DFT results

[PET-OMat-S (machine-learned potential)] CSn2N4 in Pm, #6: average volume per atom = 13.1 A^3/atom
[PET-OMat-S (machine-learned potential)] AlGaO3 in Cm, #8: average volume per atom = 10.3 A^3/atom
[GGA-PBE] lithium bismuthate in R-3c, #167: average volume per atom = 12.4 A^3/atom
[GGA-PBE] YKS2 in R-3m, #166, at 1 gigapascals: average volume per atom = 25.5 A^3/atom [expt.: YKS2 (R-3m) at ambient pressure: volume = 25.54 Å³/atom (293 K, diffraction)]
[DFT-LDA] half-Heusler HfNiSn in F-43m, -4.5% uniaxial strain along [111]: average volume per atom = 17.6 A^3/atom [expt.: unstrained HfNiSn (F-43m): volume = 18.76 Å³/atom (diffraction)]
[PET-OMat-S (machine-learned potential)] B27 iron monoboride, (001)-plane biaxial strain: +0.8%: average volume per atom = 8.0 A^3/atom [expt.: unstrained FeB (Pnma): volume = 8.23 Å³/atom (300 K, diffraction)]
[GGA-PBE] delta2-molybdenum mononitride, uniaxial [1-100] strain of +0.75%: average volume per atom = 10.1 A^3/atom [expt.: unstrained MoN (P63mc): volume = 10.01 Å³/atom (diffraction)]
[SevenNet-l3i5 (machine-learned potential)] Ga6As2PSb3 in P31m, #157: average volume per atom = 26.0 A^3/atom
[WC] beta-titanium: average volume per atom = 16.5 A^3/atom [expt.: volume = 17.68 Å³/atom (298 K, diffraction)]
[GGA-PBEsol] MgZnTe2 in P3m1: average volume per atom = 30.6 A^3/atom
[PET-MAD-S 1.6 (machine-learned potential)] Al2In in Immm, #71: average volume per atom = 19.3 A^3/atom
[r²SCAN] WTeO6 in P4/mmm: average volume per atom = 13.5 A^3/atom
[PET-MAD-S 1.6 (machine-learned potential)] zinc blende indium(III) antimonide in F-43m, #216: average volume per atom = 35.0 A^3/atom [expt.: volume = 33.98 Å³/atom (diffraction)]
[r2SCAN+D3(BJ)] SnMgO2 in P4mm, #99, at 4 gigapascals: average volume per atom = 15.3 A^3/atom
[r²SCAN] fluorite cadmium(II) fluoride: average volume per atom = 13.1 A^3/atom [expt.: volume = 13.03 Å³/atom (diffraction)]
[rev-vdW-DF2] GeSi2C2 in R3m, at 0.5 GPa: average volume per atom = 12.6 A^3/atom